| Crystal | Space group | Case | experiment | Theory | Remark | Result |
|---|---|---|---|---|---|---|
| TiSe$_2$ (titanium diselenide) | - | Ti-site Sc in a sheet, 8.33% Sc doping | - | r²SCAN | - | density of states within about 0.4 eV of the Fermi energy 0.143 states/eV per atom |
| Al$_3$P$_2$As | Cm | - | - | PBEsol | - | formation energy from the elements -0.52 eV atom⁻¹ |
| Li$_5$In$_4$(11$\bar{2}$0) | P$\bar{3}$m1 | slab thickness = 9.4 Å | - | PBEsol | - | nearest-neighbor distance averaged over all atoms 2.851 angstrom; slab thickness between the outermost nuclei 7.853 angstrom; minimum interatomic distance 2.777 angstrom |
| ordered Si$_{0.5}$Ge$_{0.5}$O$_2$(100) | P2$_1$ | slab thickness = 4.4 Å | - | LDA | - | electron affinity χ 4.54 eV |
| PtNiGe$_2$ | P2$_1$/m | - | - | PBE | - | a-axis lattice constant 5.522 angstrom; length of lattice vector b 3.642 angstrom; lattice parameter c 6.108 angstrom; calculated density 10.79 g/cm³; nearest-neighbor distance averaged over all atoms 2.421 angstrom; cell angle beta (conventional cell) 90.06 ° |
| LiLa$_5$Si$_4$ | Amm2 | - | - | PBE | - | density of states within about 0.4 eV of the Fermi energy 0.828 states/eV per atom |
| WMoS$_2$Te$_2$ | Cm | - | - | LDA | doubtful: it includes the strain energy of another functional's geometry | formation energy from the elements -0.60 eV atom⁻¹ |
| W3MoSi8 | P2/m | neutral W vacancy (site 1 of 2), 24-atom cell | - | PBEsol | - | density of states within about 0.4 eV of the Fermi energy 0.146 states/eV per atom |
| SrHF (strontium hydride fluoride) | I$\bar{4}$m2 | F-site O, +0.75% biaxial strain in the (001) plane, 1/8 doping | - | PBEsol | - | calculated maximum gap around the Fermi energy 4.091 eV; calculated ε(lowest unoccupied) − ε(highest occupied) 0.000 eV |
| ordered Cs$_{0.75}$K$_{0.25}$Cl | Im$\bar{3}$m | - | - | r²SCAN | - | formation energy from the elements -2.19 eV atom⁻¹ |
| Pb$_8$SSe$_3$Te$_4$ | C2/m | - | - | GFN1-xTB (tight binding) | - | K$_0$ 99 GPa |
| In3Ga2AlP6 | P3m1 | - | - | PET-MAD-S 1.6 (machine-learned potential) | - | K$_0$ 71 GPa |
| MoSiC$_2$ | P6$_3$mc | - | - | r²SCAN | - | volume 11.6 Å³ per atom |
| Fe2Ni3 | C2/m | (100) surface, 7.1 Å film | - | EAM (force field) | - | E$_{surf}$ 1.74 J/m2 |
| Fe4Ni3 | C2/m | - | - | PBE | - | minimum interatomic distance 2.426 angstrom |
| GeSb$_2$Te$_4$ (GST124) | R$\bar{3}$m | neutral Ge-on-Sb antisite defect, 28-atom host supercell, chemical potentials taken from the elemental phases | - | r²SCAN | - | E$_f$ 0.00 eV |
| TiBiFeRuO$_6$ | R3 | - | - | WC | - | maximum site-projected spin moment 3.613 Bohr magnetons; ΔH$_{mix}$ relative to TiBiRu$_2$O$_6$ (R3) and TiBiFe$_2$O$_6$ (R3) -18.42 meV per atom |
| ScTlS$_2$(11$\bar{2}$0) | P6$_3$/mmc | slab thickness = 7.6 Å | - | r²SCAN | doubtful: it includes the strain energy of another functional's geometry | E$_{surf}$ 0.59 J/m2 |
| ordered W$_{0.5}$Mo$_{0.5}$Se$_2$ | P$\bar{6}$m2 | neutral Se vacancy defect (next to 3 Mo), 24-atom host supercell, chemical potentials taken from the elemental phases | - | PET-OMat-S (machine-learned potential) | doubtful: it includes the strain energy of another functional's geometry | E$_f$ 2.85 eV |
| Au (gold) | - | (001)-cut slab, around 10 Å in thickness | - | r²SCAN | - | calculated band gap 0.00 eV |
| SrTl | P4/mmm | Sr-site Ba, +2.4% biaxial strain in the (001) plane, 1/16 doping | - | PBE | doubtful: it includes the strain energy of another functional's geometry | energy of substitution 0.03 eV |
| Na$_6$Cl$_5$Br | P2/m | neutral Na vacancy defect (site 4 of 4), periodic cell with 24 atoms | - | rSCAN | - | total spin moment per cell 1 Bohr magnetons; maximum site-projected spin moment 0.190 Bohr magnetons |
| zinc-blende beryllium selenide | - | - | electronic permittivity = 6.1 | PBE+D3(BJ) | - | ⟨ε$_∞$⟩ 6.042; zero-frequency electronic refractive index (directional average) 2.458; optical anisotropy Δn (n$_e$ − n$_o$) 0.000 |
| o-hafnia | Pca2$_1$ | - | HfO2 (phase not stated): formation enthalpy = -273.6 kcal/mol (298.15 K, combustion calorimetry) | PBE | doubtful: it includes the strain energy of another functional's geometry | formation energy from the elements -3.42 eV atom⁻¹ |